Simulation summary

Crystal	Symmetry	experimental value	Method	Result
monoclinic Ni₃La₂Si₂	P2₁/c	volume = 18.65 Å³/atom (293 K, diffraction)	DFT (r2SCAN)	average volume per atom 18.6 Å³/atom
RbPbScCl6	P-31c	-	r2SCAN+rVV10	calculated minimum direct energy gap 4.05 eV; calculated band gap in the presence of spin-orbit coupling 3.84 eV
monoclinic NpCu₂Na₂Se₄	C2/m	-	DFT (r2SCAN)	magnitude of the Cu quadrupole coupling constant 7.43 MHz; highest pure quadrupole resonance frequency of copper 4.18 MHz
tetragonal Zn₂Pd₄MgGe	P4/mmm	-	DFT (r2SCAN)	plasma energy 6.56 eV; RMS Fermi velocity 8.07 ×10⁵ m/s; ρ·λ 9.52 ×10⁻¹⁶ Ω m²; lowest free-carrier plasma energy 6.25 eV; ωp,max 6.71 eV; electrical resistivity times electron mean free path (ρ·λ) for transport along the best axis 9.07 ×10⁻¹⁶ Ω m²
monoclinic HoLaK₂S₄	P2/m	-	r2SCAN+rVV10	electron effective mass 0.64 mₑ
CoCu2Al8	C2/m	-	DFT (r2SCAN)	cobalt 3d occupation number per atom 8.2; Co 3d-band center vs. EF (occupied states) -2.11 eV; copper 3d occupation number per atom 9.7; Cu 3d-band center vs. EF (occupied states) -4.38 eV; aluminum 3p occupation number per atom 2.2; Al 3p-band center vs. EF (occupied states) -4.38 eV
trigonal UNa₂Rb₃F₉	P-3m1	-	r2SCAN+U	calculated minimum direct energy gap 2.29 eV; calculated band gap in the presence of spin-orbit coupling 1.92 eV
monoclinic ErO₂H₂Cl	P2₁/m	-	r2SCAN+rVV10	electron effective mass 1.00 mₑ
tetragonal In₃Sc₂Sr	P4/mmm	-	DFT (r2SCAN)	scandium 3d occupation number per atom 1.8; Sc 3d-band center vs. EF (occupied states) -1.70 eV; indium 5s occupation number per atom 1.3; In 5s-band center vs. EF (occupied states) -5.72 eV; indium 5p occupation number per atom 2.5; In 5p-band center vs. EF (occupied states) -2.24 eV
triclinic EuMoP₂O₈	P-1	-	r2SCAN+U	calculated bandgap 0.00 eV
monoclinic TiMnTlTe₃	P2₁/m	-	r2SCAN+rVV10	average volume per atom 28.1 Å³/atom
orthorhombic In₃Cu₂NiZr₂Hf	Amm2	-	DFT (r2SCAN)	plasma energy 2.39 eV; RMS Fermi velocity 3.10 ×10⁵ m/s; ρ·λ 29.1 ×10⁻¹⁶ Ω m²; lowest free-carrier plasma energy 1.80 eV; ωp,max 3.19 eV; electrical resistivity times electron mean free path (ρ·λ) for transport along the best axis 16.4 ×10⁻¹⁶ Ω m²